| crystal | space group | system | measured | theory | remark | result |
|---|---|---|---|---|---|---|
| Cu2Ba2PSb | P-6m2, no. 187 | (0001)-plane biaxial strain: +1% | - | DFT (PBEsol) | - | strain perpendicular to the (0001) plane -0.918 % |
| Y4PTe3 | Pm-3m, no. 221 | - | - | optB88-vdW | - | V/N 27.8 Å3/atom |
| NbTaNa2O6 | R3, no. 146 | ε_biax = +3% in the (0001) plane, all other strains zero | - | DFT (PBE) | - | strain energy per atom 16.67 meV per atom; mean in-plane stress σ∥ (positive = tensile) 6.612 GPa |
| ReVS2Te2 | P-6m2, no. 187 | ε_biax = +1.5% in the (0001) plane, all other strains zero | - | rev-vdW-DF2 | - | N(E) within ~0.2 eV of EF 0.781 states/eV per atom; strain energy per atom 5.077 meV per atom; mean in-plane stress σ∥ (positive = tensile) 2.269 GPa |
| Ba2TiSnO6 | P4/mmm | +3% uniaxial strain along [110] | - | r2SCAN meta-GGA | doubtful | harmonic mean of the directional hole effective masses 1.270 mₑ |
| HgSO4 | Pmn21 | - | - | DFT (PBE) | doubtful | harmonic mean of the directional hole effective masses 1.619 mₑ |
| TiZr2HfSi4 | Pmm2, no. 25 | - | - | DFT-LDA | - | N(E) within ~0.2 eV of EF 0.407 states/eV per atom |
| β-Hg3K2Ge2S8 | - | uniaxially strained by +3% along [100] | Hg3K2Ge2S8 (C2): a = 9.595, b = 8.361, c = 9.664 Å (single crystal, 293 K, single-crystal X-ray diffraction, on the paper's own axes); unstrained Hg3K2Ge2S8 (orthorhombic, Aea2): density = 4.674 g/cm³ (calculated from X-ray cell) | DFT (PBEsol) | - | a-axis length 9.905 Å; unit-cell parameter b 8.195 Å; cell length c 9.630 Å; crystal density 4.610 g/cc; mean nearest-neighbour distance 2.388 Å; minimum distance from S to its nearest neighbors 2.178 Å |
| VTiTa2C4 | C2/m, no. 12 | - | - | PW91 | - | N(E) within ~0.2 eV of EF 0.416 states/eV per atom |
| Hf3ReS8 | Pmm2 | - | - | PBE+D3(BJ) | - | N(E) within ~0.4 eV of EF 0.252 states/eV per atom |
| GeSiC2 | P63mc | - | - | DFT (PBE) | - | elastic constant C33 473.7 GPa; elastic constant C44 140.7 GPa |
| TiVSi4 | Amm2, no. 38 | - | - | PET-OMat-S (machine-learned potential) | without LO-TO splitting | highest optical phonon frequency at Γ 455 cm^-1 |